Computed values

SnCdSeTe (R3m), In substituting for Sn, 1 in 7 by rVV10 => energy of substitution 0.02 eV
GaP (R-3m, #166), neutral antisite P on the Ga sublattice, +0.75% biaxial strain in the (0001) plane, 28-atom supercell by DFT (PBEsol) => average outward breathing displacement of the defect's nearest neighbours 0.040 Å, maximum host-atom displacement 0.143 Å
BN (Fmm2, #42) by non-SCC DFTB+LJ (tight binding) => calculated direct gap Eg,dir 3.842 eV; vs observed: BN (hexagonal (layered), P63/mmc): smallest direct gap = 6.42 eV (film, 300 K, photocurrent excitation spectroscopy)
Ca2Si3C (R32), neutral Ca vacancy (next to 2 C, 6 Ca and 12 Si), 24-atom cell, from the pure elements by DFT (PBE) => defect formation enthalpy ΔHf 2.12 eV
ordered In0.8Ga0.2P (R3m, #160), (11-20) facet, 6.1 Å thick film by DFT (PBEsol) => specific surface energy 0.73 J/m2
WSSe, P-on-S substitution in a sheet, on 1 of 12 sublattice sites by PBE0@PBE => calculated largest energy gap near the Fermi level 1.714 eV, calculated ε(lowest unoccupied) − ε(highest occupied) 1.171 eV, net spin magnetic moment per cell 1 Bohr magnetons, largest on-site spin moment 0.144 Bohr magnetons
ordered AlP0.6As0.4 (R3m, #160), (11-20) facet, 7.9 Å thick film by DFT (PBE) (remark: doubtful: it includes the strain energy of another functional's geometry) => specific surface energy 0.81 J/m2
AlTi (P4/nmm, #129) by DFT (r2SCAN) => electronic DOS in a window of about ±0.2 eV centered on the Fermi energy 0.912 states/eV per atom, Fermi-surface average of vF 2.585 10⁵ m/s
SiO2 (P3121, #152) by DFT-LDA => a-axis lattice constant 4.877 Å, cell length c 5.382 Å; vs observed: a = 4.91, c = 5.371 Å (α-quartz, polycrystal, natural mineral in ore, XRD Rietveld refinement)
RbAuIBr2 (P-1) by DFT (PBEsol) => B0 14 GPa
hcp Pb (P63/mmc), (0001) surface, 14.6 Å film by DFT-LDA => specific surface energy 0.50 J/m2; vs observed: Pb (Fm-3m): mean surface energy = 0.56 J/m² (generally measured just below the melting point)
NaCl-type InP, neutral antisite In on the P sublattice, supercell size: 32 atoms by PBE+D3(BJ) => electronic DOS in a window of about ±0.4 eV centered on the Fermi energy 0.372 states/eV per atom
TaWS4 (P-3m1), As substituting for S (site 4 of 4), 12.5% As by DFT (r2SCAN) => electronic DOS in a window of about ±0.4 eV centered on the Fermi energy 0.334 states/eV per atom
SnCdNa2S4 (I-42m, #121), (001) facet, 6.6 Å thick film by HSE06@PBE => calculated energy gap 1.45 eV
α-ZrNI, 2D sheet, 1-layer-thick film by PBE0@PBE => calculated energy gap 3.25 eV
Ta4CN (P21/m, #11) by DFT-LDA (remark: doubtful: it includes the strain energy of another functional's geometry) => formation energy per atom -0.96 eV atom⁻¹
Al2GaPAs2 (P3m1, #156), (11-20) facet, 4.0 Å thick film by DFT (PBE) => specific surface energy 0.57 J/m2
Al2In3ScN6 (P3m1, #156), neutral N vacancy (next to 3 Al and 1 In), 36 atoms per supercell, pure elements as reference by DFT (PBE) => defect formation enthalpy ΔHf 3.08 eV
D019 Co3Mo, (10-10) facet, 8.8 Å thick film by r2SCAN+rVV10 (remark: doubtful) => electronic DOS in a window of about ±0.2 eV centered on the Fermi energy 0.829 states/eV per atom, spin polarization ratio near the Fermi energy -19.74 %, largest on-site spin moment 1.813 Bohr magnetons
SnBiSbTe4 (C2/m), sheet, 2 layers by rVV10 => me* 0.10 m0
Ti5Ge3 (P63/mcm, #193) by MS2 => electronic DOS in a window of about ±0.4 eV centered on the Fermi energy 0.657 states/eV per atom
Bi3SbS2Te4 (Cm, #8) by DFT-LDA => formation energy per atom -0.25 eV atom⁻¹
Zn3Si2GeS9, 2D sheet by PBE+D3(BJ) (remark: doubtful: it includes the strain energy of another functional's geometry) => formation energy per atom -0.49 eV atom⁻¹
orthorhombic Ni2Ge, (001) facet, 3.6 Å thick film by DFT (PBE) (remark: doubtful) => electronic DOS in a window of about ±0.2 eV centered on the Fermi energy 0.671 states/eV per atom